Calculated properties

Q: What does PET-OMAD-S (machine-learned potential) give for TiNbWN3 in Cm, #8?
A: The GH is 210.4 GPa, the E_Hill is 514.5 GPa, the ν_VRH is 0.223, the polycrystalline longitudinal sound velocity is 7.632 km/s, the polycrystalline shear wave velocity is 4.559 km/s and the ΘD (elastic) is 696.8 K.

Q: What does PET-OMAD-S (machine-learned potential) give for TaRhPt2 in P4/mmm, #123?
A: The cell volume per atom is 14.9 A^3/atom.

Task: estimate the WC result for MgPt6Zn in Fm-3m.
Answer: ΔEf -0.46 eV/atom

Task: estimate the r2SCAN result for LuHf2NbO8 in I-4, #82.
Answer: electron band mass 2.16 m_0

Q: What does PBEsol give for AlB2As3 in P3m1, #156 (remark: doubtful: the gap is so narrow that the bands may be crossed or inverted)?
A: The calculated energy gap is 0.09 eV.

Q: What does SevenNet-l3i5 (machine-learned potential) give for Ni3InSn2 in P6/mmm, #191?
A: The K0 is 110 GPa.

Task: estimate the SOGGA result for CaHgF4 in P4/mmm.
Answer: cell volume per atom 13.8 A^3/atom

Q: What does OFR2 give for MoSiN2 in P3m1, #156?
A: The average DOS within approximately ±0.2 eV of the Fermi level is 0.152 states/eV per atom and the ⟨vF⟩ is 1.295 10⁵ m/s.

Task: estimate the HSE06+BSE result for KAlSe2 in C2, #5.
Answer: real part of the complex refractive index at 589 nm with excitonic effects 2.159

Q: What does LDA give for CsCl-type RhIn in Pm-3m, #221 (ε_biax = -3% in the (001) plane) (remark: without LO-TO splitting)?
A: The highest Γ-point phonon frequency is 193 cm-1.

Task: estimate the HSE06 result for RhAl3 in P4/nmm.
Answer: calculated energy gap 0.00 eV

Q: What does HSE06 give for CaPtSiN in P4/nmm?
A: The K0 is 135 GPa.

Task: estimate the PBEsol result for MgHfN2 in R-3m, #166 (at a pressure of 5 GPa) (remark: without LO-TO splitting).
Answer: highest Γ-point phonon frequency 663 cm-1

Q: What does HISS give for Rb2CaThO4 in P2/m (+3.6% biaxial strain in the (010) plane)?
A: The calculated direct band gap is 5.120 eV.

Q: What does r2SCAN give for MgSc2SiN4 in I-42m, #121 (remark: without LO-TO splitting)?
A: The highest Γ-point phonon frequency is 773 cm-1.

Q: What does PBEsol give for Sr2Pd in I4/mcm, #140?
A: The basal-plane resistivity scaling figure of merit (ρ0λ) is 34.55 10⁻¹⁶ Ω m², the ρ0λ along c is 22.39 10⁻¹⁶ Ω m², the ν_VRH is 0.293, the polycrystalline longitudinal sound velocity is 3.191 km/s, the polycrystalline shear wave velocity is 1.725 km/s and the ΘD (elastic) is 180.6 K.

Task: estimate the MACE-MPA-0 (machine-learned potential) result for SrWS4 in I4_1/a, #88 (remark: without LO-TO splitting).
Answer: highest Γ-point phonon frequency 449 cm-1

Task: estimate the r2SCAN result for BaGa4Ge3 in P4/mmm, #123.
Answer: mass per unit volume 6.027 g/cc, mean nearest-neighbour distance 2.693 Å, cell parameter a 4.895 Å, lattice constant c 7.292 Å and average distance from the Ge site to its first coordination shell 2.703 Å

Q: What does r2SCAN give for ordered ZrIn0.5Al0.5 in P4/mmm, #123 (ε_biax = +0.5% in the (100) plane) (remark: without LO-TO splitting)?
A: The highest Γ-point phonon frequency is 302 cm-1.

Q: What does HSE06 give for Ba2YTaO6 in C2/m, #12?
A: The electron band mass is 0.61 m_0.

Task: estimate the mBEEF result for CuAu-type CuGaS2.
Answer: electron band mass 0.19 m_0
Experimentally, CuGaS2 (I-42d) has an electron mass of 0.13 m_e (phase-shift-difference).

Task: estimate the PET-OMat-S (machine-learned potential) result for Rh3NiGa2 in P-3m1, #164 ([0001]–[11-20] shear strain: +0.75%) (remark: without LO-TO splitting).
Answer: highest Γ-point phonon frequency 233 cm-1

Task: estimate the PBEsol result for MgPb2SSe2 in P-3m1, #164.
Answer: hole effective mass (harmonic mean over directions) 0.163 m_0, GH 30.19 GPa, E_Hill 77.49 GPa, second-order elastic constant C11 94.09 GPa and second-order elastic constant C12 37.50 GPa

Task: estimate the TASK result for Li2GeSe3 in Imm2.
Answer: hole effective mass (harmonic mean over directions) 0.987 m_0

Task: estimate the r2SCAN result for In3P2Sb in I-4m2, #119.
Answer: softest optical mode frequency at q = 0 (negative if unstable) 46.29 cm-1, directionally averaged lattice thermal conductivity κL at 300 K 15.71 W m⁻¹ K⁻¹, lattice thermal conductivity perpendicular to the c axis at 300 K 17.96 W m⁻¹ K⁻¹ and lattice thermal conductivity (κxx + κyy + κzz)/3 at 300 K with one isotope per element 15.80 W m⁻¹ K⁻¹

Q: What does HSE06 give for ZnAu2F8 in C2/m, #12?
A: The calculated direct band gap is 3.579 eV.

Task: estimate the PET-MAD-S 1.6+D3(BJ) (machine-learned potential) result for Au2TiF6 in P-31m, #162 (remark: doubtful: the cell is unstable against strain in DFT).
Answer: second-order elastic constant C44 7.42 GPa, ν_VRH 0.440, polycrystalline longitudinal sound velocity 3.591 km/s, polycrystalline shear wave velocity 1.180 km/s and ΘD (elastic) 168.5 K

Q: What does HSE06 give for MnP-type NiSi in Pnma, #62 (under uniaxial strain of -1% in the [001] direction)?
A: The cell volume per atom is 11.7 A^3/atom.
When unstrained NiSi (Pnma) is measured, the volume is 12.15 Å³/atom (diffraction).

Task: estimate the HSE06 result for Y2PtP in Amm2, #38.
Answer: average DOS within approximately ±0.2 eV of the Fermi level 0.339 states/eV per atom, ⟨vF⟩ 5.215 10⁵ m/s, GH 55.64 GPa, E_Hill 142.0 GPa, ν_VRH 0.276 and polycrystalline longitudinal sound velocity 4.803 km/s

Q: What does PBEsol give for PbTa2O6 in C2/m, #12?
A: The mass per unit volume is 8.319 g/cc, the mean nearest-neighbour distance is 1.953 Å, the cell parameter a is 10.01 Å, the unit-cell edge length b is 3.850 Å, the lattice constant c is 7.580 Å and the conventional unit cell angle β is 114.6 degrees.

Q: What does PBEsol give for HgHfF6 in R-3, #148 (remark: without LO-TO splitting)?
A: The highest Γ-point phonon frequency is 627 cm-1.

Task: estimate the PBEsol result for MoPt2Ag in P4/mmm, #123.
Answer: softest optical mode frequency at q = 0 (negative if unstable) 92.56 cm-1